r2SCAN-L gives B1 strontium sulfide a computed band gap of 2.77 eV. Experiment gives it a band gap of 4.32 eV (an indirect gap, at an unstated temperature). r2SCAN+D3 predicts that ferrous metasilicate in Pbca, No. 61 (remark: D3 may have made this false; in its own antiferromagnetic order) has a magnetic moment of 0.00 μB/atom. optB86b-vdW predicts that CsTa3O6(SeO3)2 in P-3m1 has an a of 5.576 Å and a lattice parameter c of 10.438 Å. Experimentally, it has a = 5.515, c = 10.571 Å (293 K, diffraction). r2SCAN+rVV10, harmonic predicts that orthorhombic potassium thioantimonate has a highest phonon frequency as q → 0 including the nonanalytic term of 388 1/cm. HSE06+D3 predicts that smithsonite (zinc carbonate) has a C33 of 165 GPa, a C44 of 46.9 GPa and a C66 of 76.2 GPa. MS2 predicts that full-Heusler Pd2HfIn has a magnetic moment of 0.00 μB/atom. HSE06 gives 3R-zirconium dichloride an a of 3.387 Å and a lattice parameter c of 22.328 Å. As measured, it has a = 3.382, c = 19.38 Å (diffraction). revPBE predicts that zero-dimensional perovskite tetracesium lead hexabromide has a highest phonon frequency as q → 0 including the nonanalytic term of 112 1/cm. AM05 gives Ti2SnC MAX phase in P63/mmc an a of 3.134 Å and a lattice parameter c of 13.635 Å. Experimentally, it has a = 3.164, c = 13.69 Å (211 MAX phase, hexagonal, powder, 300 K, synchrotron XRD). rev-vdW-DF2 predicts that cubic lanthanum oxide has a volume of 18.3 Å³/atom. When La2O3 (Ia-3) is measured, the volume is 18.62 Å³/atom (diffraction). r2SCANh predicts that cesium indium telluride (CsInTe2) in C2/c, No. 15 has a formation energy per atom of -0.98 eV/atom. vdW-DF3-opt2 predicts that InBr3 in C2/m has a volume of 30.9 Å³/atom. Experimentally, InBr3 (C2/m) has a volume of 30.33 Å³/atom (diffraction). B3LYP gives thallium vanadium sulfide in I-43m, No. 217 an a of 7.854 Å. When it is measured, a = 7.504 Å (diffraction). PBE gives NaCl-type sodium iodide (remark: without LO-TO splitting) an ω_max(Γ) of 103 1/cm. Experimentally, NaI (Fm-3m) has a highest zone-centre phonon of 115 cm⁻¹ (film, far-infrared transmission). r2SCAN+D4 gives C15 Laves phase CeIr2 a formation energy per atom of -0.82 eV/atom. LAK gives NaCl-type potassium iodide (remark: without LO-TO splitting) an ω_max(Γ) of 109 1/cm. Experiment gives KI (Fm-3m) a highest zone-centre phonon of 101 cm⁻¹ (film, far-infrared transmission).